Simulation summary

r2SCAN+rVV10 run on rhombohedral Be2PtK (R-3m) finished: enthalpy of formation = -0.3 eV atom⁻¹
DFT-r2SCAN run on orthorhombic NiCuTl2Cl6 (Cmmm) finished: enthalpy of formation = -1.0 eV atom⁻¹
DFT-r2SCAN run on hexagonal Ga3Zr2Sc3 (P63/mcm) finished: enthalpy of formation = -0.6 eV atom⁻¹
DFT-PBEsol run on tetragonal Tc4Pb3O12 (P4/mmm) finished: enthalpy of formation = -1.4 eV atom⁻¹
DFT-r2SCAN run on tetragonal Mn3LiP2 (P-4m2) finished: enthalpy of formation = -0.6 eV atom⁻¹
r2SCANh run on rhombohedral Ag3PS3 (R3) finished: enthalpy of formation = -0.2 eV atom⁻¹
DFT-r2SCAN run on orthorhombic AgSeO3 (Pnma) finished: enthalpy of formation = -0.6 eV atom⁻¹
r2SCAN+rVV10 run on rhombohedral Cr2Ni3S6 (R-3) finished: enthalpy of formation = -0.7 eV atom⁻¹
r2SCANh run on orthorhombic Ge2ON2 (Cmc21) finished: enthalpy of formation = -0.7 eV atom⁻¹
DFT-r2SCAN run on SrAlSbTe4 (Pmma) finished: enthalpy of formation = -0.7 eV atom⁻¹
DFT-PBE run on monoclinic TiCrO4 (P2/c) finished: enthalpy of formation = -2.4 eV atom⁻¹
DFT-r2SCAN run on orthorhombic AgNaF3 (Pnma) finished: enthalpy of formation = -2.0 eV atom⁻¹
DFT-r2SCAN run on tetragonal InBr2 (indium dibromide) (I-4) finished: enthalpy of formation = -0.9 eV atom⁻¹
r2SCAN+U run on olivine lithium iron arsenate (Pnma) finished: enthalpy of formation = -1.8 eV atom⁻¹
DFT-r2SCAN run on orthorhombic FeCsOSe (Ima2) finished: enthalpy of formation = -1.4 eV atom⁻¹
r2SCAN+U run on Rb2CoBr4 (P21/m) finished: enthalpy of formation = -1.5 eV atom⁻¹
DFT-r2SCAN run on LiSr2NiO6 (Fm-3m) finished: enthalpy of formation = -1.7 eV atom⁻¹
DFT-PBE run on tetragonal FeU2Sb4 (P-4m2) finished: enthalpy of formation = -0.3 eV atom⁻¹
DFT-PBE run on orthorhombic ReC (rhenium monocarbide) (Pmma) finished: enthalpy of formation = 0.9 eV atom⁻¹
DFT-PBE run on cubic IrOsB (P213) finished: enthalpy of formation = 0.2 eV atom⁻¹
DFT-PBE run on γ-lithium iron(III) oxide finished: enthalpy of formation = -1.6 eV atom⁻¹ [measured: LiFeO2 (alloy, Fm-3m): formation enthalpy -750.7 kJ/mol (solution calorimetry)]
DFT-r2SCAN run on ζ-Nb4C3 finished: enthalpy of formation = -0.6 eV atom⁻¹
r2SCAN+U run on GaMo2O6 (Pc) finished: enthalpy of formation = -2.0 eV atom⁻¹
DFT-r2SCAN run on Hf2Zr4BeGa3 (Amm2) finished: enthalpy of formation = -0.5 eV atom⁻¹